Computed values

Mg3O4Zn (space group C2/m, #12), +2.25% shear strain between [100] and [010]; DFT (PBEsol); hole mass (harmonic mean over directions) 1.211 m_e; energy relative to the unstrained cell 1.349 meV/atom; shear stress 2.037 GPa
AuNiSe2 (space group Amm2), at 1.5 GPa; DFT (PBEsol); lattice constant a 16.99 Å; lattice constant b 3.831 Å; lattice constant c 7.464 Å; density 8.482 g/cm³; mean distance to the nearest neighbour 2.376 Å; shortest distance from Se to its first shell of neighbours 2.304 Å
HgPbSSe (space group P4/mmm, #123); rSCAN; calculated band gap 0.00 eV
Cu4KS3 (space group P4/mmm, #123); DFT (PBE); energy of formation -0.48 eV per atom
Se3TeW2 (space group Pmm2, #25); HSEsol; calculated band gap 1.26 eV
O8P4Zr7 (space group P-1, #2), +1% uniaxial strain along [010]; SevenNet-0 (machine-learned potential); volume 16.5 Å³ per atom
Al2Ga3InN6 (space group Cm, #8), -1% biaxial strain in the (001) plane; DFT (r2SCAN); longest distance from Ga to its first shell of neighbours 1.990 Å; strain normal to the (001) plane 0.540 %
AlB2-type TaB2 (space group P6/mmm); DFT (PBEsol); bulk modulus 320 GPa [measured: bulk modulus 336.3 GPa (AlB2-type hexagonal, powder, equation of state from high-pressure X-ray diffraction)]
Ge2O4S2Zr (space group P1, #1); DFT (PBEsol); volume 17.3 Å³ per atom
AlBN2 (space group Pmm2, #25); PBE0; calculated smallest direct gap 4.501 eV
YBiV2O8 (space group I-4); r2SCAN0; calculated band gap 4.55 eV [measured: Bi0.5Y0.5VO4 (alloy, I41/amd): band gap 2.7 eV (diffuse reflectance onset)]
LaNiCoGe2 (space group I-4m2); DFT (PBEsol); energy of formation -0.67 eV per atom
SSeW (space group P-6m2, #187); HSE06@PBE; calculated band gap 0.98 eV [measured: SSeW (P3m1): optical gap 1.9 eV (film, 1 layer, 0 K, photoluminescence)]
CFe2SiTm (space group Cmcm, #63); DFT (PBE); volume 12.9 Å³ per atom
GeSi3 (space group C2/m, #12), +1.5% uniaxial strain along [100], other dimensions held; HSE06@PBE; calculated smallest direct gap 1.398 eV
AsCaIMg (space group Pmm2, #25); DFT (PBEsol); mean electron mass 0.20 electron masses
Cd4Mn2Se3Te3 (space group Pm, #6); DFT (PBE); volume 31.5 Å³ per atom
C5Si4Sn (space group I-4m2, #119); PET-OMat-S (machine-learned potential); volume 11.5 Å³ per atom
In8SeSTe6 (space group Cmm2), +3% uniaxial strain along [010]; PET-OMat-S (machine-learned potential); energy relative to the unstrained cell 2.240 meV/atom; uniaxial stress, positive in tension 0.709 GPa
BiLiO3 (space group R3c, #161), on the lattice of LiNbO3; MACE-MPA-0 (machine-learned potential); lowest optical phonon at the zone centre (negative if imaginary) 136.4 cm⁻¹
Cr3FeO6 (space group R3, #146), -3% biaxial strain in the (0001) plane, other dimensions held; DFT (PBE) (remark: doubtful); calculated band gap 0.20 eV
MgCdZn4O6 (space group Cm), -2.4% uniaxial strain along [010]; DFT (PBE); volume 12.9 Å³ per atom
AlZr (space group P4/mmm, #123), +1.6% uniaxial strain along [001]; DFT (LDA); volume 18.5 Å³ per atom
C2NbTa (space group P-6m2, #187), on the lattice of TaNbN2; DFT (PBE); density of states within about 0.2 eV of the Fermi level 0.512 states/eV per atom; mean Fermi velocity 4.448 10⁵ m/s